Simulation summary

r2SCAN+rVV10 gives CsAgThS<sub>3</sub> (Cmcm) a formation energy of -1.7 eV per atom. DFT-HSE06 gives Zn<sub>3</sub>BeS<sub>4</sub> (I-42m) a calculated least direct gap of 4.01 eV. DFT-r2SCAN predicts that ordered BeSe<sub>0.5</sub>S<sub>0.5</sub> (P-4m2) has a formation energy of -1.1 eV per atom. Experimentally, Ge2Sb2Te5 (P-3m1) has an optical gap of 0.5 eV (hexagonal). HSE06+D3 gives trigonal Ge<sub>2</sub>Sb<sub>2</sub>Te<sub>5</sub> (remark: without spin-orbit coupling) a calculated band gap of 0.0 eV. r2SCAN, without spin-orbit coupling, over all directions predicts that cubic RbCaF<sub>3</sub> has a mean electron effective mass of 0.52 electron masses. HSE06, of the electrons alone, at long wavelengths predicts that Li<sub>7</sub>NbO<sub>6</sub> (P1) has a birefringence of 0.030 and a refractive index of 1.807. DFT-r2SCAN gives Ca<sub>2</sub>Al<sub>3</sub>Sn (Cm) a volume of 24 Å³ per atom. Measurements on Mg0.25Zn0.75Te (alloy, F-43m) find a band gap of 2.4 eV (UV-vis-NIR transmittance). DFT-HSE06 gives ordered Mg<sub>0.25</sub>Zn<sub>0.75</sub>Te (P-43m) a calculated least direct gap of 2.31 eV. DFT-r2SCAN gives the Ti<sub>3</sub>VC<sub>4</sub>(01-18) surface (R-3m) a work function of 4.3 eV. DFT-r2SCAN gives Ti5NbC3 (C2/m) a mean ε2 of the transitions between bands from 800 to 2500 nm of 22.4, a mean absorption of a small sphere in water from 700 to 1350 nm of 6.6 μm² per μm³ and a mean absorption of a small sphere in water from 400 to 700 nm of 13.4 μm² per μm³. r2SCAN+rVV10 gives the V<sub>5</sub>GaC<sub>2</sub>(011) surface (Immm) a work function of 4.0 eV. PBEsol, harmonic gives cubic SrVO<sub>3</sub> a lowest optical phonon at Γ (negative if imaginary) by PBEsol of 161 cm⁻¹, a highest phonon at Γ without the LO shift by PBEsol of 572 cm⁻¹, a lowest phonon among the waves that double the cell (negative if imaginary) by PBEsol of 114 cm⁻¹, a most imaginary phonon (negative, or 0 if there is none) by PBEsol of 0 cm⁻¹, a top of the phonon spectrum by PBEsol of 760 cm⁻¹ and a mean phonon frequency by PBEsol of 339 cm⁻¹.